Computed values

manganese cobalt gallium germanide Mn3Co3GaGe (No. 99) by DFT-PBE => magnetization M 1.20 μB per atom
TiNbO4 (P-4m2) by DFT-PBEsol => N(E) within ~0.2 eV of EF 0.701 states/eV per atom, electron spin polarization in an energy window around EF 84.12 %, maximum site-projected spin moment 0.355 μB
CoTiO2Br2, sheet, +2% in-plane uniaxial strain perpendicular to the shortest lattice vector, other dimensions fixed by DFT-PBEsol (remark: doubtful) => workfunction 5.77 eV
Ga5AlAs5Sb (P3m1) by DFT-r2SCAN (remark: doubtful: it includes the strain energy of another functional's geometry) => E_form -0.42 eV atom⁻¹
indium aluminum nitride In3AlN4 (No. 215) by DFT-PBE => density ρ 6.108 g/cm³, mean nearest-neighbour distance 2.026 Å, lattice constant a 4.880 Å, mean distance d_avg of the 4 nearest atoms from the In site 2.180 Å
magnesium cadmium telluride MgCdTe2 (No. 156) by DFT-PBE => calculated lowest direct band-gap energy E_dir 1.389 eV
tantalum vanadium oxide Ta3VO8 (No. 10) by DFT-r2SCAN (remark: doubtful) => atomic volume 11.6 Å3/atom
cubic SrTiO3, -3% (111) biaxial strain, out-of-plane dimension fixed by rigid-ion Morse (force field) (remark: without LO-TO splitting) => highest Γ-point phonon frequency 783 cm⁻¹ [experiment: unstrained SrTiO3 (cubic perovskite, Pm-3m): highest zone-centre phonon = 546 cm⁻¹ (earlier experimental reports)]
magnesium lanthanum yttrium oxide MgLaYO4 (No. 107), lattice parameters set to MgLaScO4 values by DFT-r2SCAN => hole effective mass (harmonic mean over directions) 2.221 m0
barium gallium hydride BaGa2H2 (No. 164) by DFT (LDA) => calculated band gap 0.00 eV
intermetallic Pt5AgCu3Al3 (No. 10), biaxial ε∥ = -1%, (100) plane by RPBE => N(E) within ~0.4 eV of EF 0.216 states/eV per atom
Ru3MnO8 (C2/m), -1.5% biaxial strain in the (001) plane by DFT-PBE => N(E) within ~0.4 eV of EF 0.616 states/eV per atom, electron spin polarization in an energy window around EF 9.45 %, maximum site-projected spin moment 2.240 μB, elastic strain energy 3.959 meV/atom, average in-plane stress (σxx + σyy)/2 (tensile > 0) -3.781 GPa